formula; symmetry; system; method; remark; calculated band gap [eV]; observed
Ba11Hf5S23; P-1; -; HSE06; -; 1.55; -
SrMg2Cl6; P-31m; -; HSE06; -; 6.83; -
As4S3; R3m; -; an optimally tuned hybrid with spin-orbit coupling; -; 3.10; -
Pb7LaGdTh7Cl48; P1; -; HSE06; -; 4.74; -
Mg2In2SeS4; P-3m1; -; HSE06; -; 1.34; -
Li14UZr6N14; P-3; -; r2SCAN; -; 0.00; -
Ru4PoTe7; R3; -; HSE06; -; 0.64; -
Na3In2V3O12; Ia-3d; -; r2SCAN; -; 3.44; -
PdSc32Se32S15; Cm; -; r²SCANh; -; 1.51; -
GeS2; I-42d; -; HSE06; -; 4.09; GeS2 (amorphous): optical gap = 3.07 eV (298 K, Tauc gap)
Sr3La2Te2O12; P21/c; -; HSE06; -; 5.12; -
fcc Co; -; spin-paired calculation; r2SCAN; -; 0.00; Co (A1, Fm-3m): band gap = 0 eV (metallic, no gap)
Sr5Ta4O15; P-3c1; -; HSE06; -; 4.93; Sr5Ta4O15 (P-3m1): band gap = 4.51 eV (powder, optical absorption)
Sc17RuTaMo2O36; P1; -; HSE06; -; 2.10; -
W4PoTe11O48; P-1; -; r²SCANh; -; 2.57; -
Er3Au3Sb4; I-43d; -; HSE06; 4f levels left out; 0.97; -
WTe2; R3m; -; HSE06; -; 1.38; WTe2 (1T' monolayer, Pmn21): band gap = 0.06 eV (monolayer, film, doped, ARPES)
half-Heusler ScPtSn; -; -; r2SCAN; -; 0.00; -
Na2MgCl4; Fd-3m; -; HSE06; -; 6.51; -
CuSiB6; Cmce; -; HSE06; -; 1.63; -
Sr2BeSb2; Ibam; -; r²SCAN+rVV10; -; 0.61; -
RhBO3; R-3c; -; HSE06; -; 3.14; -
BiP9; P2_1/m; -; HSE06; -; 1.75; -
Rh2NbAl; Fm-3m; -; r2SCAN; -; 0.00; -
Rb2Ta2WTeO12; C2/m; -; r2SCAN; -; 3.52; -
Mg5Pd6Bi; P4/mmm; -; r2SCAN; -; 0.00; -
RbAlTe2; I4/mcm; -; HSE06; -; 2.62; -
LiBS2; I-42d; -; HSE06; -; 3.36; -
KCdAs; P4/nmm; -; HSE06; -; 0.83; -
Ba3Nb32VO56; P1; -; HSE06; -; 0.76; -
Hf32O15N32; P1; -; HSE06; -; 1.73; -
GaAl4As5; Cmc2_1; -; HSE06; -; 2.25; -